{"formula": "Bi1 Cu1 O1 Se1", "sg": "P4/nmm", "xc": "DFT (LDA)", "lowest q = 0 optical phonon frequency ν_opt (minus sign if imaginary) [cm-1]": 49.53}
{"formula": "Bi1 Mn1 S4 Sb1", "case": "isolated sheet", "xc": "DFT-PBEsol", "remark": "doubtful", "ionization potential [eV]": 5.18}
{"formula": "Br1 N1 Ta4", "sg": "P4mm", "xc": "SCAN", "remark": "doubtful: the k-mesh, or the interpolation on it, may be too coarse", "DOS near E_F (about ±0.2 eV) [states/eV per atom]": 0.568}
{"formula": "VWS2Se2", "sg": "P3m1", "case": "on the lattice of TaWS2Se2", "xc": "r2SCAN+rVV10", "magnetization M [μ_B/atom]": 0.17}
{"formula": "Fe1 In1 O3", "sg": "R32", "case": "under uniaxial strain of -1.5% in the [0001] direction", "xc": "DFT-PBE", "a [Å]": 5.362, "unit cell dimension c [Å]": 14.06, "mass density [g/cm³]": 6.224, "average distance from each atom to its closest neighbor [Å]": 2.047, "shortest Fe nearest-neighbour distance [Å]": 1.988, "maximum first-shell Fe–neighbour separation r_max [Å]": 2.139}
{"formula": "NiAs-type MnSe", "case": "+2% (0001) biaxial strain", "xc": "DFT-PBE", "magnetization M [μ_B/atom]": 0.00}
{"formula": "Na1 Ni2", "sg": "Fd3̄m", "xc": "DFT-PBEsol", "remark": "doubtful", "magnetization M [μ_B/atom]": 0.08}
{"formula": "Al3 Cu1 Ti2", "sg": "Cm", "case": "under biaxial strain of +1.5% in the (010) plane, other dimensions fixed", "xc": "DFT (r2SCAN)", "average distance from each atom to its closest neighbor [Å]": 2.704, "shortest Ti nearest-neighbour distance [Å]": 2.714, "maximum first-shell Ti–neighbour separation r_max [Å]": 3.013}
{"formula": "beta-GaAlO₃", "case": "under uniaxial strain of +1.6% in the [100] direction", "xc": "DFT-PBEsol", "maximum first-shell O–neighbour separation r_max [Å]": 2.061, "mean transverse normal strain [%]": -0.454}
{"formula": "ordered WVSe₀.₅Te₃.₅", "sg": "Pm", "xc": "DFT (LDA)", "DOS near E_F (about ±0.4 eV) [states/eV per atom]": 0.472}
{"formula": "Al1 Cd1 In1 O4", "sg": "R3m", "xc": "SevenNet-l3i5 (machine-learned potential)", "C44 [GPa]": 26.84, "Voigt-Reuss-Hill Poisson ratio ν_VRH": 0.380, "polycrystalline P-wave velocity [km s⁻¹]": 5.853, "isotropic aggregate V_S [km s⁻¹]": 2.577, "θ_D from elastic constants [K]": 371.0}
{"formula": "Ir1 Pd1 Si2", "sg": "Pmm2", "xc": "PET-OMat-S (machine-learned potential)", "remark": "doubtful: it relaxed to a cell whose proportions differ from the given one's by over 8%; without LO-TO splitting", "highest phonon wavenumber at q = 0 (without LO–TO splitting) [cm-1]": 369}
{"formula": "ordered Ba₀.₅Sr₀.₅TiO₃", "sg": "P4/mmm", "xc": "PET-OMat-S (machine-learned potential)", "average volume per atom [Å³ per atom]": 12.7}
{"formula": "ZrV2Nb2N5", "sg": "Imm2", "xc": "DFT-PBE", "mass density [g/cm³]": 7.204, "average distance from each atom to its closest neighbor [Å]": 2.107, "a [Å]": 3.061, "unit-cell edge length b [Å]": 4.334, "unit cell dimension c [Å]": 15.60, "mean bond length between the V site and its 6 nearest neighbours [Å]": 2.141}
{"formula": "In1 O6 Rb1 Zr2", "sg": "I4̄2m", "case": "at 2 GPa", "xc": "revPBE", "average volume per atom [Å³ per atom]": 13.9}
{"formula": "Cd1 Ga2 O4", "sg": "R3m", "case": "+1.5% shear deformation between [11̄00] and [0001]", "xc": "DFT-PBEsol", "computed lowest direct bandgap [eV]": 1.494, "experimental value": "unstrained Cd1 Ga2 O4 (Fd-3m): band gap 3.5 eV (powder, diffuse reflectance)"}
{"formula": "Fe6PtNi", "sg": "P-6m2", "xc": "MACE-MPA-0 (machine-learned potential)", "compression modulus [GPa]": 140}
{"formula": "Al3 As1 P2", "sg": "I4̄m2", "xc": "DFT-PBEsol", "average volume per atom [Å³ per atom]": 21.2}
{"formula": "ReWMo2O12", "sg": "Imm2", "xc": "DFT (LDA)", "mass density [g/cm³]": 5.819, "average distance from each atom to its closest neighbor [Å]": 1.821, "a [Å]": 7.485, "unit-cell edge length b [Å]": 7.488, "unit cell dimension c [Å]": 7.678, "mean bond length between the Re site and its 6 nearest neighbours [Å]": 1.874}
{"formula": "purple gold (Al₂Au)", "xc": "DFT (LDA)", "DOS near E_F (about ±0.2 eV) [states/eV per atom]": 0.299, "mean Fermi speed [10⁵ m/s]": 11.04}
{"formula": "ordered CoGe₀.₂₅Si₀.₇₅", "sg": "R3", "case": "+0.75% (0001) biaxial strain", "xc": "SevenNet-0 (machine-learned potential)", "average volume per atom [Å³ per atom]": 11.3}
{"formula": "Mo3 N6 Nb1 Ti2", "sg": "P3m1", "case": "at 7.5 GPa", "xc": "DFT-PBEsol", "DOS near E_F (about ±0.4 eV) [states/eV per atom]": 0.504}
{"formula": "ordered InP₀.₅Sb₀.₅", "sg": "Cm", "case": "-1.5% (001) biaxial strain", "xc": "DFT (LDA)", "a [Å]": 6.101, "unit-cell edge length b [Å]": 5.444, "unit cell dimension c [Å]": 6.253, "mass density [g/cm³]": 6.971, "average distance from each atom to its closest neighbor [Å]": 2.658, "shortest P nearest-neighbour distance [Å]": 2.632}
{"formula": "Hf1 O3 Te1 Zr1", "sg": "Pmm2", "xc": "DFT (r2SCAN)", "average volume per atom [Å³ per atom]": 18.3}